Calculations on NbPd5Zn [P4/mmm] with PBEsol yield a volume of 15.3 Å³/atom.
Calculations on Ta2TiCo9 [P-3m1] (biaxial ε∥ = -3%, (0001) plane) with r2SCAN yield a volume of 11.0 Å³/atom.
Calculations on Si4CGe3 [Amm2] (at 3 GPa) with SevenNet-0 (machine-learned potential) yield a volume of 18.0 Å³/atom.
Calculations on SnSi7 [P3m1] (ε_[1-100] = -0.8%, uniaxial) with r2SCAN yield a volume of 21.6 Å³/atom.
Calculations on CaCu2In [P4/mmm] with PBEsol yield a volume of 18.5 Å³/atom.
Calculations on ZrGeO4 [Cmmm] (6 GPa) with HSE06 yield a volume of 10.8 Å³/atom. Measurements on ZrGeO4 (I41/a) at ambient pressure find a volume of 10.41 Å³/atom (diffraction).
Calculations on Ra4As3PH4 [R3m] with r2SCAN yield a volume of 28.4 Å³/atom.
Calculations on Li3As [Fm-3m] with r2SCAN (remark: doubtful) yield a volume of 14.0 Å³/atom. When Li3As (P63/mmc) is measured, the volume is 16.27 Å³/atom (diffraction).